{"formula": "MgZn2Te3", "sg": "Cc", "xc": "r²SCAN+rVV10", "D_calc [g/cc]": 4.99, "formation energy ΔEcp relative to the most competing phases [meV per atom]": 15, "cohesion energy [eV/atom]": 2.80}
{"formula": "Ti3AlO", "sg": "Cmcm", "xc": "r2SCAN meta-GGA", "second-largest principal plasma energy ħω_p as a fraction of the largest": 0.65, "solar absorptivity of a planar surface [%]": 45, "light transmittance τv of a layer of thickness 200 nm under daylight illumination [%]": 0.00, "plasmonic quality factor −ε1/ε2 at 555 nm": 0.00, "reflectance at 555 nm [%]": 53, "polarization contrast in reflectance at 555 nm [points]": 6}
{"formula": "alpha′-gallium(III) sulfide", "sg": "Cc", "xc": "r2SCAN meta-GGA", "conduction-band effective mass [m_e]": 0.31}
{"formula": "Fe4Co3", "sg": "R-3m", "xc": "r2SCAN meta-GGA", "site magnetic moment (max.) [μ_B]": 2.87, "volume magnetization μ0M [T]": 2.43, "abs((N_↑ − N_↓)/(N_↑ + N_↓)) at EF [%]": 42, "E(lowest non-FM order) − E(FM) [meV per magnetic atom]": 155}
{"formula": "B1 manganese(II) oxide", "xc": "Boltzmann equation in r²SCAN+U", "coherence fraction κC/κL at room temperature (r2SCAN+U, BTE) [%]": 2.00, "r2SCAN+U average phonon linewidth-to-frequency ratio at room temperature [%]": 4.2}
{"formula": "SrV3O8", "sg": "C2/m", "xc": "r²SCAN+U", "remark": "the magnetic order is undecided", "magnetization M [Bohr magnetons per atom]": 0.08}
{"formula": "ferroelectric LiTaO3", "sg": "R3c", "xc": "HSE06 hybrid DFT", "computed min. direct gap [eV]": 5.44, "D_calc [g/cc]": 7.46, "formation energy ΔEcp relative to the most competing phases [meV per atom]": -38, "measured": "smallest direct gap 4.9 eV (298 K), density 7450 kg/m³ (single crystal, trigonal 3m)"}
{"formula": "Li4Sr3Ge2N6", "sg": "C2/m", "xc": "r2SCAN meta-GGA", "enthalpy of formation [eV/atom]": -0.73}
{"formula": "(100)-oriented Sr2RuTaO6 surface", "sg": "P4/mmm", "xc": "r2SCAN meta-GGA", "surface formation energy [J/m^2]": 1.22}
{"formula": "CaBi2Se4", "sg": "R-3m", "xc": "r²SCAN+rVV10", "κ_lat along the a axis at room temperature from the phonon Boltzmann equation in r2SCAN [W m⁻¹ K⁻¹]": 3.14, "κph(300 K) parallel to b from the Peierls–Boltzmann equation at the r²SCAN level [W m⁻¹ K⁻¹]": 3.14, "r2SCAN BTE lattice thermal conductivity along c at room temperature [W m⁻¹ K⁻¹]": 0.92, "κ-weighted median phonon MFP (r2SCAN, BTE, 300 K) [nm]": 24.4, "four-phonon scattering rate of heat-carrying phonons normalized to their total rate at room temperature (Boltzmann equation, r2SCAN functional) [%]": 7.8, "largest eigenvalue of κ_lat (r2SCAN, phonon BTE, T = 300 K) [W m⁻¹ K⁻¹]": 3.14}
{"formula": "lithium hexatitanate", "sg": "C2/m", "xc": "HSE06 hybrid DFT", "computed min. direct gap [eV]": 4.63, "measured": "band gap 3.52 eV (powder)"}
{"formula": "Ti3CO2", "sg": "Fddd", "xc": "r²SCAN+DMFT at 600 K with no U on the anions, paramagnetic, from the conductivity under 0.5 eV", "plasma energy from the DMFT conductivity integrated up to 0.5 eV [eV]": 4.34}
{"formula": "Cu2ZnSiSe4", "sg": "Pmn21", "xc": "r2SCAN meta-GGA", "D_calc [g/cc]": 5.28, "formation energy ΔEcp relative to the most competing phases [meV per atom]": 2, "cohesion energy [eV/atom]": 3.50, "measured": "density 5.22 g/cm³ (orthorhombic, experimental density)"}
{"formula": "silver perrhenate", "sg": "I4_1/a", "xc": "r²SCAN+rVV10", "magnetization M [Bohr magnetons per atom]": 0.00}
{"formula": "SrNb2V2O11", "sg": "Cm", "xc": "r²SCAN+U", "enthalpy of formation [eV/atom]": -2.84}
{"formula": "monoclinic copper germanium sulfide", "xc": "r²SCAN+rVV10", "magnetization M [Bohr magnetons per atom]": 0.00}
{"formula": "CdZn4Se5", "sg": "I-4", "case": "temperature: 300", "xc": "r²SCAN+rVV10", "largest eigenvalue of κ_lat (r2SCAN, phonon BTE, T = 300 K) [W m⁻¹ K⁻¹]": 8.45, "directionally averaged lattice thermal conductivity κl at room temperature for a monoisotopic composition (Peierls–Boltzmann equation, r2SCAN) [W m⁻¹ K⁻¹]": 8.55, "four-phonon scattering rate of heat-carrying phonons normalized to their total rate at room temperature (Boltzmann equation, r2SCAN functional) [%]": 14.4, "κ-weighted median phonon MFP (r2SCAN, BTE, 300 K) [nm]": 202.9, "κ_lat along the a axis at room temperature from the phonon Boltzmann equation in r2SCAN [W m⁻¹ K⁻¹]": 8.45, "κph(300 K) parallel to b from the Peierls–Boltzmann equation at the r²SCAN level [W m⁻¹ K⁻¹]": 8.45}
{"formula": "(0001)-oriented BiMn2O6 surface", "sg": "P-31m", "xc": "r2SCAN meta-GGA", "WF [eV]": 5.08}
{"formula": "Al2SbP", "sg": "I-42d", "xc": "HSE06 hybrid DFT", "computed band gap [eV]": 1.79}
{"formula": "AgMoO2(AsO4)", "sg": "P2_12_12_1", "xc": "r²SCAN, from the elastic constants", "longitudinal elastic wave velocity of the polycrystalline aggregate [km/s]": 3.77, "shear-wave speed in the polycrystal [km/s]": 2.21, "ΘD (elastic) [K]": 280}
{"formula": "zinc tungstate", "sg": "P2/c", "xc": "Boltzmann equation in r²SCAN+U", "coherence fraction κC/κL at room temperature (r2SCAN+U, BTE) [%]": 8.15, "κ_lat anisotropy ratio (max/min) at room temperature from BTE calculations using r2SCAN with a Hubbard U correction": 2.43, "smallest principal value of the lattice thermal conductivity tensor at room temperature from the Boltzmann transport equation with r²SCAN+U [W m⁻¹ K⁻¹]": 2.72, "r2SCAN+U BTE mode-averaged phonon linewidth normalized by frequency at room temperature [%]": 2.44, "Tr(κph)/3 at room temperature from the phonon Boltzmann equation at the r2SCAN+U level [W m⁻¹ K⁻¹]": 4.54, "measured": "thermal conductivity 4.54 W/(m K) (along c, 300 K, steady-state longitudinal heat flow)"}
{"formula": "CdGaSbTe", "sg": "Pmn2_1", "case": "gap: HSE06, wavelength: 589, thickness: 500", "xc": "r2SCAN meta-GGA", "computed Kane energy parameter of the lowest vertical band-to-band transition [eV]": 4.94}
{"formula": "magnesium hafnate", "sg": "R-3", "case": "wavelength: 213, thickness: 1200, diameter: 40, bias: 3, gap: HSE06, bands: semilocal", "xc": "AMSET (on r²SCAN's bands)", "photodiode electron mobility μn [cm2/V·s]": 9.3, "hole mobility in the photodiode [cm2/V·s]": 5.9}
{"formula": "goldmanite (Ca3V2Si3O12)", "xc": "r²SCAN+U", "B0 [GPa]": 156}
{"formula": "Fe6Ga2Al", "sg": "C2/m", "xc": "r2SCAN meta-GGA", "ωp,min over all directions [eV]": 4.28, "maximum plasma frequency over all directions [eV]": 5.77, "plasma frequency along the a axis [eV]": 5.53, "ωp,b [eV]": 4.28, "c-axis plasma energy ħω_p [eV]": 5.72, "square root of the Fermi-surface average of v_F² [10⁵ m/s]": 6.37}
{"formula": "Pd3S4", "sg": "R-3m", "xc": "r2SCAN meta-GGA", "electrical resistivity due to phonon scattering at room temperature in the direction of highest conductivity (r²SCAN plus any spin-orbit coupling correction) [micro-ohm cm]": 26.29}
{"formula": "Mg4ZnS5", "sg": "R3m", "xc": "r2SCAN meta-GGA", "D_calc [g/cc]": 2.43, "formation energy ΔEcp relative to the most competing phases [meV per atom]": 35, "cohesion energy [eV/atom]": 3.81}
{"formula": "InTaS2", "sg": "P-6m2", "xc": "r²SCAN, with independent particles", "film extinction coefficient at 248 nm": 1.47, "film n at 248 nm": 2.76}
{"formula": "rhombohedral β-copper(I) thiocyanate", "xc": "DD-r²SCANH with spin-orbit coupling", "computed band gap [eV]": 3.88, "measured": "optical gap 3.6 eV (β, p-type, absorption edge at 345 nm, diffuse reflectance)"}
{"formula": "YFe2SiC", "sg": "Cmcm", "xc": "r2SCAN meta-GGA", "V/N [A^3/atom]": 13.6}
{"formula": "pseudobrookite Ga2TiO5", "xc": "HSEsol", "magnetization M [Bohr magnetons per atom]": 0.00}
{"formula": "MnFeCo2", "sg": "Fm-3m", "xc": "r2SCAN meta-GGA", "magnetization M [Bohr magnetons per atom]": 2.27}